DFT results

Crystal & Symmetry & Case & Method & Remark & Result & observed \\
\hline
CuAgGeS3 & Cm & - & HSEsol & - & calculated energy band gap 0.58 eV & - \\
cubic zirconium dioxide & - & - & PBEsol & - & isotropic Poisson ratio (VRH) 0.311; polycrystalline P-wave velocity 7.989 km s⁻¹; transverse sound velocity v$_{t}$ of the polycrystalline aggregate 4.188 km s⁻¹; Debye temperature from elastic constants 630.0 K & Poisson's ratio = 0.31 (cubic, 298 K); ZrO2 (phase not stated): longitudinal speed of sound = 7020 m/s (ceramic, sample density 5.70 g/cm3), transverse speed of sound = 3660 m/s (ceramic, sample density 5.70 g/cm3) \\
BNH$_{2}$ & P4$_{3}$2$_{1}$2 & at 1.5 GPa & PET-MAD-S 1.6+D3(BJ) (machine-learned potential) & - & V/N 8.4 Å3/atom & BNH2 (P43212) at ambient pressure: volume = 10.14 Å³/atom (diffraction) \\
MgCu$_{2}$F$_{6}$ & P-31m & - & LDA & - & formation energy -2.46 eV per atom & - \\
Cs$_{2}$PtC$_{6}$N$_{6}$ & P-31m & - & sX-LDA & - & calculated minimum direct energy gap 6.896 eV & - \\
Al$_{2}$MoC$_{2}$ & P-6m2 & - & HSE06 & - & D(E) averaged from about 0.2 eV below to about 0.2 eV above E$_{F}$ 0.267 states/eV per atom & - \\
Cd$_{2}$InVAs$_{4}$ & I-4 & +0.75% biaxial strain parallel to (001) & PBEsol & - & D(E) averaged from about 0.2 eV below to about 0.2 eV above E$_{F}$ 0.189 states/eV per atom; strain energy 0.462 meV per atom; average in-plane stress (σ$_{xx}$ + σ$_{yy}$)/2 (tensile > 0) 0.393 GPa & - \\
C14H22Cl2Cu2N4O2 & P-1 & - & rVV10 & - & lowest optical phonon frequency at Γ (imaginary shown as negative) 41.64 cm⁻¹ & - \\
Sc$_{2}$Pd$_{2}$Ge$_{3}$ & Cmcm & - & PET-OMat-S (machine-learned potential) & - & formation energy -0.73 eV per atom & - \\
MgCd2Zn4Te7 & R3m & at 2 GPa & HSE06 & - & calculated minimum direct energy gap 1.919 eV & - \\
wurtzite tin carbide & P6$_{3}$mc & - & PBEsol & - & calculated energy band gap 0.97 eV & - \\
hcp Cu & P63/mmc & - & LDA & - & D(E) averaged from about 0.2 eV below to about 0.2 eV above E$_{F}$ 0.315 states/eV per atom; average electron speed at the Fermi level 9.698 10⁵ m/s & - \\
Ti$_{2}$Ta$_{2}$Nb$_{2}$C$_{3}$ & C2/m & +1.5% biaxial strain parallel to (001) & rev-vdW-DF2 & - & D(E) averaged from about 0.2 eV below to about 0.2 eV above E$_{F}$ 0.597 states/eV per atom; strain energy 7.715 meV per atom; average in-plane stress (σ$_{xx}$ + σ$_{yy}$)/2 (tensile > 0) 5.434 GPa & - \\
Fe$_{6}$Si & R-3m & ferromagnetically ordered & PBEsol & - & magnetic moment 1.67 μB per atom & - \\
LiIrF$_{6}$ & R-3m & - & r2SCAN & - & formation energy -1.92 eV per atom & - \\
CaCoSb$_{2}$ & P4/nmm & at 2 GPa & r2SCAN & - & D(E) averaged from about 0.2 eV below to about 0.2 eV above E$_{F}$ 0.520 states/eV per atom; spin polarization around the Fermi energy -1.12 %; largest atomic spin magnetic moment 0.933 μB & - \\
neptunyl fluoride & R-3m & +3% [11-20] uniaxial strain, lateral dimensions fixed & BEEF-vdW & - & largest atomic spin magnetic moment 1.108 μB; strain energy 5.282 meV per atom; uniaxial stress (tension positive) 3.659 GPa & - \\
CdGa$_{2}$SiAs$_{4}$ & I-42m & - & PET-OMat-S+D3(BJ) (machine-learned potential) & - & lowest optical phonon frequency at Γ (imaginary shown as negative) 47.47 cm⁻¹ & - \\
W3Mo4 & Fmm2 & at 4 GPa & r2SCAN & - & maximum first-shell bond length around molybdenum 2.731 angstrom; volume change -1.317 % & - \\
TiVPb2S8 & P-3m1 & - & PBEsol+SOC & - & D(E) averaged from about 0.4 eV below to about 0.4 eV above E$_{F}$ 0.401 states/eV per atom; largest atomic spin magnetic moment 1.249 μB; maximum absolute local orbital moment 0.025 μB & - \\
MgYRh$_{2}$Sn$_{2}$ & P-3m1 & lattice parameters set to MgYRh$_{2}$Ge$_{2}$ values & HSE06 & - & calculated energy band gap 0.00 eV & - \\
ZrPtAu$_{7}$ & Imm2 & - & HSE06 & - & calculated energy band gap 0.00 eV & - \\
cadmium diarsenide & I4$_{1}$22 & +2% biaxial strain in (110), no Poisson relaxation & sX-LDA & - & calculated energy band gap 0.48 eV & unstrained CdAs2 (I4122): band gap = 1.0 eV (approximate value, crystalline) \\
In$_{2}$CS & I-42d & +4.5% [110] uniaxial strain & PBEsol & - & electron effective mass 0.06 m₀ & - \\
Hf$_{6}$RuRh & I4/mmm & - & r2SCAN & - & V/N 19.5 Å3/atom & - \\
Sc$_{5}$HfN$_{5}$ & C2/m & at 3 GPa & r2SCAN & - & maximum first-shell bond length around hafnium 2.239 angstrom; volume change -1.503 % & - \\
InGa2AlAs4 & I-4 & - & r2SCAN & - & m$_{h}$* (harmonic average over directions) 0.149 m₀; polycrystalline shear modulus in the Voigt-Reuss-Hill approximation 41.54 GPa; E$_{Hill}$ 104.0 GPa; stiffness matrix element C11 108.6 GPa; stiffness matrix element C12 50.39 GPa & - \\
palladium metaarsenate & P-31m & -1% biaxial strain parallel to (10-10) & r2SCAN & - & calculated energy band gap 0.00 eV & - \\
Ho$_{2}$CN$_{2}$O$_{2}$ & P-3m1 & - & r2SCAN & - & V/N 13.8 Å3/atom & - \\
C28H16N2 & C2/c & at 4.5 GPa & HSE06+D3(BJ) & doubtful: the cell isn't fully relaxed & calculated energy band gap 1.94 eV & - \\
V$_{2}$WMoS$_{8}$ & Imm2 & - & MACE-MPA-0 (machine-learned potential) & doubtful: it includes the strain energy of another functional's geometry & formation energy -0.83 eV per atom & - \\
SrMg2Pt & Cmcm & - & LDA & doubtful: the k-mesh, or the interpolation on it, may be too coarse & D(E) averaged from about 0.2 eV below to about 0.2 eV above E$_{F}$ 0.564 states/eV per atom & - \\